{"compound": "LaMg2Sn", "space_group": "P4/mmm", "method": "r2SCAN", "absorption of a small sphere in water (400 to 700 nm) [μm²/μm³]": 19, "absorption of a small sphere in water (700 to 1350 nm) [μm²/μm³]": 5.5}
{"compound": "rhombohedral Ca3NiCu8", "space_group": "R-3m, #166", "method": "r2SCAN", "shear modulus [GPa]": 33.1, "Young's modulus [GPa]": 88.4, "Poisson ratio": 0.34, "density [g/cm³]": 6.11, "hydrostatic bulk modulus [GPa]": 89.2, "universal anisotropy index": 0.21}
{"compound": "orthorhombic K2N2SO5", "space_group": "Pnma, #62", "experimental value": "volume 14.21 Å³/atom (293 K, diffraction)", "method": "r2SCAN", "volume [Å³/atom]": 14}
{"compound": "monoclinic K2BaUSe4", "space_group": "P2/m, #10", "method": "r2SCAN+rVV10 shifted to the HSE06 gap", "calculated onset above band gap [eV]": 0.36, "onset of direct absorption at 10 per μm [eV]": 3.40, "direct absorption at 589 nm [per μm]": 0.00, "efficiency of an ideal solar cell 0.5 μm thick by direct absorption [%]": 7.4}
{"compound": "HgFe2Cl6", "space_group": "P21/c", "method": "r2SCAN+U+rVV10", "nearest neighbours (Fe–Cl) [Å]": 2.20, "nearest neighbours (Hg–Cl) [Å]": 2.43}
{"compound": "Ba3PbHf2O9", "space_group": "P-3m1", "method": "r2SCAN", "energy above hull [meV/atom]": 0.0, "cohesive energy [eV/atom]": 6.22, "density [g/cm³]": 8.31, "formation energy with spin-orbit coupling [eV/atom]": -3.057}
{"compound": "triclinic (C2H10N2)(C4H2O4)", "space_group": "P-1, #2", "method": "r2SCAN+rVV10", "distance to the next valence band [eV]": 0.02}
{"compound": "monoclinic FeAu2ScO6", "space_group": "C2/c, #15", "method": "r2SCAN+U", "gap slope with pressure [meV/GPa]": 20.1, "calculated gap slope with log volume [eV]": -2.70, "log moment slope with log volume": 0.05, "hydrostatic bulk modulus [GPa]": 134}
{"compound": "orthorhombic NaAcPdO3", "space_group": "Immm, #71", "method": "r2SCAN", "distance to the next valence band [eV]": 0.00}
{"compound": "PrFe4B4", "space_group": "P42/n", "method": "r2SCAN", "elastic constant (C16) [GPa]": 8.7}
{"compound": "hexagonal TlMo3Te3", "space_group": "P63/m, #176", "method": "r2SCAN+rVV10", "daylight through a 10 nm film [%]": 23, "width of hyperbolic range [eV]": 0.23, "mean interband ε2 from 800 to 2500 nm": 2.6}
{"compound": "hexagonal Zr5Si3Bi", "space_group": "P63/mcm, #193", "method": "r2SCAN", "field gradient Vzz (Si) [×10²¹ V/m²]": 1.76, "field gradient's asymmetry (Si)": 0.04, "field gradient Vzz (Bi) [×10²¹ V/m²]": 60.5, "field gradient's asymmetry (Bi)": 0.00, "quadrupole coupling size (Bi) [MHz]": 617, "highest NQR line (Bi) [MHz]": 103}
{"compound": "CaPd2Ga5", "space_group": "Immm", "method": "r2SCAN", "electrons per atom (filled shells, Pd 4d)": 9.3, "band centre from the Fermi level (filled shells, Pd 4d) [eV]": -3.89, "electrons per atom (filled shells, Ga 4s)": 1.1, "band centre from the Fermi level (filled shells, Ga 4s) [eV]": -6.46, "electrons per atom (filled shells, Ga 4p)": 2.2, "band centre from the Fermi level (filled shells, Ga 4p) [eV]": -3.62}
{"compound": "Ti2MoPt", "space_group": "P4/mmm", "method": "r2SCAN", "permittivity at 633 nm (ε1)": -9.3, "permittivity at 633 nm (ε2)": 39}
{"compound": "tetragonal CePt2In7", "space_group": "I4/mmm, #139", "experimental value": "ordered moment 0.45 μB (for Ce, at 2 K, by neutron diffraction, on a single crystal)", "method": "r2SCAN", "largest spin moment within a sphere [μB]": 0.97}
{"compound": "SrBiNbO6", "space_group": "P-31c", "method": "HSE06", "calculated band gap [eV]": 3.0}
{"compound": "orthorhombic LiBaLaS3", "space_group": "Pnma, #62", "method": "r2SCAN+rVV10", "electron mass (along b) [m_e]": 0.59, "electron mass (along a) [m_e]": 0.83, "electron mass (along c) [m_e]": 1.1}
{"compound": "BaScGe", "space_group": "P4/nmm", "method": "r2SCAN", "shear modulus [GPa]": 18.3, "Young's modulus [GPa]": 47.2, "Poisson ratio": 0.29, "density [g/cm³]": 4.75, "hydrostatic bulk modulus [GPa]": 38.0, "universal anisotropy index": 1.4}
{"compound": "YPd2Ag", "space_group": "Fm-3m", "method": "r2SCAN", "wavelength (dip in reflectance) [nm]": 510, "reflectance (dip in reflectance) [%]": 32}
{"compound": "RbY2InS4", "space_group": "P-6m2", "method": "r2SCAN+rVV10", "hole mass (in the ab plane) [m_e]": 2.0, "hole mass (along c) [m_e]": 0.53}
{"compound": "tetragonal Mg5In8Sn", "space_group": "I-4, #82", "method": "r2SCAN", "electrons per atom (filled shells, In 5s)": 1.4, "band centre from the Fermi level (filled shells, In 5s) [eV]": -5.30, "electrons per atom (filled shells, In 5p)": 2.4, "band centre from the Fermi level (filled shells, In 5p) [eV]": -2.86, "electrons per atom (filled shells, Sn 5s)": 1.6, "band centre from the Fermi level (filled shells, Sn 5s) [eV]": -6.55}
{"compound": "SrIrIn2Ga2", "space_group": "Pmma", "method": "r2SCAN", "resistivity times mean free path along worst axis [×10⁻¹⁶ Ω m²]": 46.1}
{"compound": "ScZrZn", "space_group": "Cmcm", "method": "r2SCAN", "colour CIELAB (L*)": 80, "colour CIELAB (a*)": 1, "colour CIELAB (b*)": 4, "colour CIELAB (C*)": 4}
{"compound": "monoclinic NaHoP4O12", "space_group": "P21/c, #14", "method": "r2SCAN", "electron density of states mass [m_e]": 0.54, "effective density of conduction states at 300 K [per cm³]": 9.9e+18, "distance to the next conduction band [eV]": 0.61, "hole mass [m_e]": 7.9, "hole density of states mass [m_e]": 9.7, "effective density of valence states at 300 K [per cm³]": 7.6e+20}
{"compound": "tetragonal CaPd3Ge", "space_group": "P4mm, #99", "method": "r2SCAN", "colour CIELAB (L*)": 82, "colour CIELAB (a*)": -3, "colour CIELAB (b*)": 6, "colour CIELAB (C*)": 7}
{"compound": "Ca2Ni2Ge", "space_group": "Fdd2", "method": "r2SCAN", "shear modulus [GPa]": 29.7, "Young's modulus [GPa]": 77.8, "Poisson ratio": 0.31, "density [g/cm³]": 4.71, "hydrostatic bulk modulus [GPa]": 67.3, "universal anisotropy index": 0.34}
{"compound": "PtSc7Br12", "space_group": "R-3", "method": "r2SCAN+rVV10", "mean Bader charge (Pt) [e]": -2.91, "mean Bader charge (Sc) [e]": 1.69, "mean Bader charge (Br) [e]": -0.74}
{"compound": "trigonal Rb3Na(BO3)2", "space_group": "P-3m1, #164", "method": "r2SCAN", "electron density of states mass [m_e]": 20, "effective density of conduction states at 300 K [per cm³]": 2.2e+21, "distance to the next conduction band of its spin [eV]": 0.00, "hole mass [m_e]": 5.0, "hole density of states mass [m_e]": 8.3, "effective density of valence states at 300 K [per cm³]": 6e+20}
{"compound": "monoclinic SbOF", "space_group": "P21/c, #14", "method": "r2SCAN+rVV10", "quadrupole coupling size (O) [MHz]": 5.98, "highest NQR line (O) [MHz]": 1.68, "field gradient Vzz (F) [×10²¹ V/m²]": 10.2, "field gradient's asymmetry (F)": 0.07}
{"compound": "Rb3Y3PuO8", "space_group": "R-3m", "method": "r2SCAN+U", "other spins edge below the valence band top [eV]": 1.32, "other spins edge above the conduction band bottom [eV]": 1.16}
{"compound": "Rb3NaU3Se8", "space_group": "C2/m", "method": "HSE06", "calculated least direct gap [eV]": 2.39}
{"compound": "monoclinic Na2Pa2HfSe6", "space_group": "C2/m, #12", "method": "r2SCAN+rVV10", "mean Bader basin volume (Na) [Å³]": 9.4, "mean Bader basin volume (Pa) [Å³]": 21.7, "mean Bader basin volume (Hf) [Å³]": 14.5, "mean Bader basin volume (Se) [Å³]": 35.2}